DFT results

With SevenNet-l3i5 (machine-learned potential), we obtain for wurtzite InAs (space group P63mc) (+2.4% biaxial strain in the (11-20) plane) a lowest Γ-point phonon frequency excluding acoustic modes (imaginary reported as negative) of 49.04 cm⁻¹.

Calculations on Mn2FeNi intermetallic (space group P4mm) ([100] axis strained uniaxially by +4.5%) with DFT-r2SCAN yield a net magnetization of 1.56 μ_B/atom.

With DFT-PBE, we obtain for the platinum nickel silicide PtNiSi2 (space group Pmc2_1) (-4.5% [001] uniaxial strain, lateral dimensions fixed) a N(E) within ~0.2 eV of E_F of 0.253 states/eV per atom, an E_strained − E_unstrained of 28.52 meV atom⁻¹ and an axial stress under uniaxial loading (tensile positive) of -15.59 GPa.

Calculations on ordered Ge0.125Si0.875C (space group P3m1) with HSE06@PBE yield a computed E_g of 2.43 eV.

With PET-OMat-S (machine-learned potential), we obtain for NbSiAs (space group P4/nmm) an atomic volume of 16.4 A^3/atom. In the lab, it shows a volume of 16.04 Å³/atom (diffraction).

Calculations on Li4PdCdGa2 (space group R3m) with PET-OMAD-S (machine-learned potential) yield a Hill shear modulus of 26.91 GPa, a Young's modulus (Voigt–Reuss–Hill average) of 69.76 GPa, an elastic modulus C11 of 112.7 GPa, an elastic modulus C12 of 37.51 GPa, an elastic modulus C13 of 23.70 GPa and an elastic modulus C33 of 118.2 GPa.

With rSCAN, we obtain for CrTiNbN3 (space group P-3m1) (+2.4% uniaxial strain along [0001]) a N(E) within ~0.4 eV of E_F of 0.404 states/eV per atom, a degree of spin polarisation around E_F of 3.22 % and a highest spin moment of any atom of 2.592 Bohr magnetons.

With DFT-PBE, we obtain for spinel Cr2CdS4 ((001) in-plane biaxial strain of +1.5%) a mass density of 4.130 g/cc, an avg. NN distance r_NN of 2.435 angstrom, a minimum distance from Cd to its nearest neighbors of 2.532 angstrom, a maximum distance from Cd to its first-shell neighbors of 2.532 angstrom and a lattice strain Δd/d_0 of the (001) planes of -1.838 %. When unstrained Cr2CdS4 (spinel, Fd-3m) is measured, the density is 4.243 g/cm³ (298 K).

With GFN1-xTB (tight binding), we obtain for Ti (space group Im-3m) an atomic volume of 17.7 A^3/atom. Experimentally, Ti (Im-3m) has a volume of 17.68 Å³/atom (298 K, diffraction).

Calculations on BaPSe3 (space group P2_1/c) (+1.6% [001] uniaxial strain, lateral dimensions fixed) with DFT-PBE yield a computed E_g of 2.14 eV.

With MS2, we obtain for GaAlAs2 (space group P3m1) (at 0.5 GPa) a conduction-band effective mass of 0.09 mₑ.

Calculations on the sodium lithium lutetium oxide NaLiLu2O4 (space group I-4m2) with DFT-PBEsol yield an elastic modulus C44 of 74.93 GPa.

With RPBE, we obtain for ordered NiGe0.5Si0.5 (space group Pmc2_1) (applied [010]–[001] shear of +6.75%) a N(E) within ~0.2 eV of E_F of 0.325 states/eV per atom, an E_strained − E_unstrained of 19.94 meV atom⁻¹ and a shearing stress (τ) of 7.005 GPa.

Calculations on the vanadium niobium oxide VNbO4 (space group I-4m2) (spins antiparallel between neighbouring (001) planes) with DFT-PBEsol yield a highest spin moment of any atom of 1.636 Bohr magnetons and an energy difference E − E_FM (reference initialized as FM) of 11.01 meV per V atom.

With HSE06@PBE, we obtain for Ag2KAsO4 (space group I-42m) a computed min. direct gap of 2.632 eV.

With PBE+D3(BJ), we obtain for the tantalum tungsten sulfide TaWS4 (space group P2/m) an atomic volume of 17.8 A^3/atom.

Calculations on the potassium antimonide K3Sb (space group P6_3/mmc) with vdW-DF-cx (remark: without LO-TO splitting) yield a highest Γ-point phonon frequency of 139 cm⁻¹.

Calculations on AgCuAl2 intermetallic (space group P-6m2) ((0001) in-plane biaxial strain of -0.5%) with DFT-r2SCAN yield an atomic volume of 14.8 A^3/atom.

With DFT-r2SCAN, we obtain for the titanium nickel indium phosphide Ti2Ni2InP (space group R3m) an elastic modulus C33 of 250.5 GPa and an elastic modulus C44 of 77.55 GPa.

Calculations on Ba2ZrTiO6 (space group Pmm2) (at 6 GPa) with DFT-PBE (remark: doubtful) yield a conduction-band effective mass of 0.90 mₑ.

With DFT-PBE, we obtain for the tin lead silicide Sn2Pb3Si3 (space group R3m) ((0001) in-plane biaxial strain of +1%) a lattice strain Δd/d_0 of the (0001) planes of -0.501 %.

Calculations on FePtNi2 intermetallic (space group Pmmm) ((001) in-plane biaxial strain of +1.2%) with EAM (force field) yield an atomic volume of 11.7 A^3/atom.

With PET-OMat-S (machine-learned potential), we obtain for TiVGe2 (space group Cmmm) a ΔE_f of -0.27 eV/atom.

With PW91, we obtain for CdZnSe2 (space group R3m) (remark: without LO-TO splitting) a highest Γ-point phonon frequency of 204 cm⁻¹.